First-principles data

With DFT-LDA, we obtain for Li2PtH6 (space group Fm-3m) (+3.6% biaxial strain in the (001) plane) a volume of 8.0 Å³ per atom.

With PET-OMat-S (machine-learned potential), we obtain for HfMoGe2 (space group Imm2) a volume of 18.4 Å³ per atom.

Experimentally, CrB2 (P6/mmm) has a volume of 7.82 Å³/atom (diffraction). With GGA-PBEsol, we obtain for chromium diboride (CrB2) (space group R-3m) a volume of 7.7 Å³ per atom.

With GGA-PBEsol, we obtain for MnCo3Se4 (space group P-43m) a volume of 17.5 Å³ per atom.

With r²SCAN, we obtain for LaZnAl (space group Ima2) a volume of 23.1 Å³ per atom.

Calculations on Ca2MgB2O6 (space group C2/m) with r2SCAN+D3(BJ)-ATM yield a volume of 10.2 Å³ per atom.

Calculations on Mg3HgO4 (space group P-43m) with vdW-DF3-opt1 yield a volume of 13.2 Å³ per atom.

With DFT-LDA, we obtain for LaAlSb2S6 (space group R3m) a volume of 22.7 Å³ per atom.

With TM, we obtain for NiRu (space group P4/mmm) a volume of 12.0 Å³ per atom.

With GGA-PBEsol, we obtain for Al8Si (space group I4/mmm) a volume of 15.9 Å³ per atom.

With GGA-PBEsol, we obtain for Nb4TaW (space group P2/m) a volume of 17.1 Å³ per atom.

With BEEF-vdW, we obtain for TaNbV2Al2 (space group Imm2) a volume of 15.6 Å³ per atom.

Calculations on Mg2RuSn (space group P6_3/mmc) with GGA-PBEsol yield a volume of 19.1 Å³ per atom.

With GGA-PBEsol, we obtain for Sc3HfZr2Ru6 (space group Immm) a volume of 16.3 Å³ per atom.

With PET-OMAD-S (machine-learned potential), we obtain for CSi7 (space group Amm2) a volume of 17.2 Å³ per atom.

With DFT-LDA, we obtain for ordered ZnCl1.5Br0.5 (space group Pmm2) a volume of 22.9 Å³ per atom.

With DFT-LDA, we obtain for SrNaN (space group I4mm) a volume of 16.4 Å³ per atom.

With PBEsol+SOC, we obtain for MoSi2-type Au2Al (ε_biax = +0.5% in the (001) plane) a volume of 16.1 Å³ per atom.

Calculations on Co2Ni3Cu (space group P4/mmm) with PET-OMat-S (machine-learned potential) yield a volume of 10.9 Å³ per atom.

Calculations on GaAl2P2Sb (space group I-4m2) (at 3 GPa) with GGA-PBEsol yield a volume of 22.2 Å³ per atom.

Calculations on HgSc2Se2Te2 (space group C2) (+3% biaxial strain in the (001) plane) with DFT-LDA yield a volume of 31.4 Å³ per atom.

Calculations on Sb4Se4Br3Cl (space group Cm) with rVV10 yield a volume of 30.2 Å³ per atom.

With PET-OMAD-S (machine-learned potential), we obtain for Ti4InC2As (space group P-6m2) a volume of 13.8 Å³ per atom.

Calculations on Li2Cd2PBi (space group R3m) with SevenNet-l3i5 (machine-learned potential) yield a volume of 23.2 Å³ per atom.